Calculated properties

Q: What does r²SCAN give for trigonal InGa₃Al₂N₆ (P3m1)?
A: The calculated smallest direct gap is 1.410 eV.

As measured, BP (F-43m) has a smallest direct gap of 4.25 eV (film, photo- and electroreflectance).
Q: What does LDA give for wurtzite BP?
A: The calculated smallest direct gap is 2.728 eV.

Measurements on unstrained GeBi4Te7 (P-3m1) find a band gap of 0.21 eV (powder, temperature dependence of resistivity in the intrinsic region).
Q: What does HSE06 give for GeBi4Te7 (P-3m1) (-1.5% uniaxial strain along [0001])?
A: The calculated smallest direct gap is 0.644 eV.

As measured, ZnS (P63mc) has a band gap of 3.85 eV (4H).
Task: estimate the PBE result for 4H-ZnS (P63mc).
Answer: calculated smallest direct gap 2.038 eV

Q: What does HSE06 give for monoclinic ScGaAl₂N₄ (Pm)?
A: The calculated smallest direct gap is 4.673 eV.

Task: estimate the PBE result for GeZn5O6 (P3m1).
Answer: calculated smallest direct gap 0.816 eV

Q: What does HSE06@PBE give for GeSi2N4 (P21/m) (+2% biaxial strain in the (001) plane, other dimensions held)?
A: The calculated smallest direct gap is 5.222 eV.

Experimentally, CdZn3O4 (alloy, P63mc) has a band gap of 2.46 eV (film, near-band-edge luminescence).
Task: estimate the HSE06@PBE result for monoclinic CdZn₃O₄ (Cm).
Answer: calculated smallest direct gap 1.922 eV

As measured, GaP0.5As0.5 (alloy, F-43m) has a smallest direct gap of 2.04 eV (polycrystal, 1e+17 carriers per cm³, 300 K, electroreflectance).
Task: estimate the PBE0@PBE result for Ga2PAs (P3m1) (-3% biaxial strain in the (0001) plane).
Answer: calculated smallest direct gap 2.599 eV

Q: What does PBE+U give for orthorhombic Pb₃ZrTi₂O₉ (Cmm2) (sheared by +4.5% between the [010] and [100] axes)?
A: The calculated smallest direct gap is 2.778 eV.

Task: estimate the PBEsol result for rhombohedral ScInN₂ (R3̄m) ((0001)-plane biaxial strain: +3.6%).
Answer: calculated smallest direct gap 1.910 eV

In experiments on ZnO (P63mc), the band gap is 3.38 eV (wurtzite).
Task: estimate the LDA (VWN) result for wurtzite ZnO (P63mc).
Answer: calculated smallest direct gap 0.704 eV

Experimentally, unstrained RbCl (Fm-3m) has a band gap of 8.29 eV.
Task: estimate the PBEsol result for CsCl-type RbCl ((110) in-plane biaxial strain of +2.4%, no out-of-plane cell relaxation).
Answer: calculated smallest direct gap 4.801 eV

Task: estimate the PBEsol result for a 2D sheet of GeSnS₂Se₂.
Answer: calculated smallest direct gap 0.555 eV

In the lab, Cd0.5Zn0.5S0.5Se0.5 (wurtzite, P63mc) shows a band gap of 2.45 eV (film, 300 K, optical transmission).
Q: What does GW (G₀W₀@PBE) give for orthorhombic CdZnSeS (Pmm2) ((001)-plane biaxial strain: -1%)?
A: The calculated smallest direct gap is 1.613 eV.

Q: What does HSE06@PBE give for trigonal Hg₃SO₆ (P3₁21) ((0001)-plane biaxial strain: +1.2%)?
A: The calculated smallest direct gap is 2.030 eV.

Task: estimate the RPBE result for rhombohedral Li₇SbO₆ (R3).
Answer: calculated smallest direct gap 3.591 eV

Task: estimate the revTPSS result for orthorhombic AlTaO₄ (Cmc2₁) (P = 10 GPa).
Answer: calculated smallest direct gap 3.134 eV

Q: What does HSE06@PBE give for a 2D sheet of SnS?
A: The calculated smallest direct gap is 2.451 eV.

Q: What does PBE give for Mg3Sb2 (Pn-3m)?
A: The calculated smallest direct gap is 0.365 eV.

Task: estimate the SCAN result for hexagonal MoSSe (P6̄m2) ((0001)-plane biaxial strain: +1.5%).
Answer: calculated smallest direct gap 0.744 eV

Task: estimate the GW (G₀W₀@PBE) result for rhombohedral BePdF₆ (R3̄).
Answer: calculated smallest direct gap 3.735 eV

Q: What does PBE+D3(BJ) give for orthorhombic W₂S₃Se (Pmm2) (uniaxial ε_[001] = +2%, ε_⊥ = 0)?
A: The calculated smallest direct gap is 1.244 eV.

Measurements on MgF2 (P42/mnm) at ambient pressure find a band gap of 12.2 eV.
Task: estimate the GW (G₀W₀@PBE) result for tetragonal MgF₂ (P = 10 GPa).
Answer: calculated smallest direct gap 12.07 eV

Q: What does HSEsol give for trigonal La₃ScO₆ (P3m1)?
A: The calculated smallest direct gap is 5.053 eV.

In the lab, unstrained C (diamond, Fd-3m) shows a smallest direct gap of 7.3 eV (Γ25'v to Γ15c).
Task: estimate the HSE06 result for cubic C (Fd3̄m) ((111)-plane biaxial strain: +1.5%).
Answer: calculated smallest direct gap 6.721 eV

Q: What does HSE06@PBE give for a 2D sheet of WSSe (biaxial strain ε_∥ = +2.4%)?
A: The calculated smallest direct gap is 2.009 eV.

Q: What does HSE06 give for rhombohedral LiCuCl₂ (R3̄m) (P = 12 GPa)?
A: The calculated smallest direct gap is 4.872 eV.

Q: What does r2SCAN+rVV10 give for CdI2-type MgI₂ ((0001)-plane biaxial strain: +0.8%)?
A: The calculated smallest direct gap is 4.311 eV.

As measured, unstrained LiCl (NaCl structure, Fm-3m) has a band gap of 9.3 eV.
Task: estimate the HSE06@PBE result for wurtzite LiCl (sheared by +3% between the [0001] and [112̄0] axes).
Answer: calculated smallest direct gap 7.276 eV

In the lab, SrGeO3 (cubic perovskite, Pm-3m) shows a smallest direct gap of 3.5 eV.
Task: estimate the r²SCAN result for rhombohedral SrGeO₃ (R32).
Answer: calculated smallest direct gap 2.287 eV

Task: estimate the HSE06 result for a 2D sheet of Bi₄S₃Te₃ (biaxial strain ε_∥ = +1.6%).
Answer: calculated smallest direct gap 1.236 eV